1T''-NbTe2: calculated and measured properties

### Superconducting temperature
| source | value | notes |
|---|---|---|
| PBEsol+SOC | 0 K | calculated |
| lab | 0.74 K | - |

### Lattice thermal conductivity at 300 K
| source | value | notes |
|---|---|---|
| r²SCAN+rVV10 | 5.1 W/(m K) | calculated |
| lab | 0.019 W/(cm K), or 1.9 W/(m K) | thermal conductivity, ceramic, 300 K, sintered bar |

### Density
| source | value | notes |
|---|---|---|
| optB86b-vdW | 7.36 g/cm³ | calculated |
| rev-vdW-DF2 | 7.35 g/cm³ | calculated |
| PBE | 7.098 g/cm³ | calculated |
| r2SCAN | 6.97 g/cm³ | calculated |
| r²SCAN+D3(BJ) | 7.324 g/cm³ | calculated |
| r²SCAN+rVV10 | 7.23 g/cm³ | calculated |
| PBE+D3(BJ) | 7.697 g/cm³ | calculated |
| PBEsol | 7.604 g/cm³ | calculated |
| vdW-DF-cx | 7.55 g/cm³ | calculated |
| r²SCAN+D4 | 7.15 g/cm³ | calculated |
| vdW-DF3-opt2 | 7.4 g/cm³ | calculated |
| lab | 7.6 g/cm³ | - |

### Volume
| source | value | notes |
|---|---|---|
| r²SCAN+D3(BJ) | 26.31 Å³/atom | calculated |
| PBE | 27.15 Å³/atom | calculated |
| SCAN+rVV10 | 26.11 Å³/atom | calculated |
| PET-OMat-S (machine-learned potential) | 27.2 Å³/atom | calculated |
| PBEsol | 25.07 Å³/atom | calculated |
| optB88-vdW | 28.11 Å³/atom | calculated |
| r²SCAN+rVV10 | 26.64 Å³/atom | calculated |
| vdW-DF-cx | 25.53 Å³/atom | calculated |
| optB86b-vdW | 26.18 Å³/atom | calculated |
| HSE06+D3(BJ) | 23.82 Å³/atom | calculated |
| LDA | 25.25 Å³/atom | calculated |
| rev-vdW-DF2 | 26.22 Å³/atom | calculated |
| r²SCAN+D4 | 26.93 Å³/atom | calculated |
| r2SCAN | 27.64 Å³/atom | calculated |
| lab | 26.20 Å³/atom | diffraction |

### Resistivity at 300 K
| source | value | notes |
|---|---|---|
| PBEsol+SOC | 97 μΩ cm | calculated |
| lab | 260 μΩ cm | ceramic, 300 K, sintered bar |
| lab | 130 μΩ cm | single crystal, 300 K |

### Band gap
| source | value | notes |
|---|---|---|
| PBEsol | 0.00 eV | calculated |
| SCAN | 0.00 eV | calculated |
| rSCAN | 0.00 eV | calculated |
| BLYP | 0.00 eV | calculated |
| LDA | 0.00 eV | calculated |
| r²SCAN+D3(BJ)+SOC | 0.00 eV | calculated |
| r²SCAN+D3(BJ) | 0.00 eV | calculated |
| LAK | 0.00 eV | calculated |
| HSE06 | 0.00 eV | calculated |
| TASK | 0.00 eV | calculated |
| HSE06+D3(BJ) | 0.00 eV | calculated |
| PBE | 0.00 eV | calculated |
| r2SCAN | 0.00 eV | calculated |
| SCAN+rVV10 | 0.00 eV | calculated |
| lab | 0 eV | a metal, no gap |

### Highest zone-center phonon (calculated without LO-TO splitting)
| source | value | notes |
|---|---|---|
| r²SCAN+rVV10 | 269 cm⁻¹ | calculated |
| lab | 254.1 cm⁻¹ | monoclinic distorted 1T, Raman spectroscopy |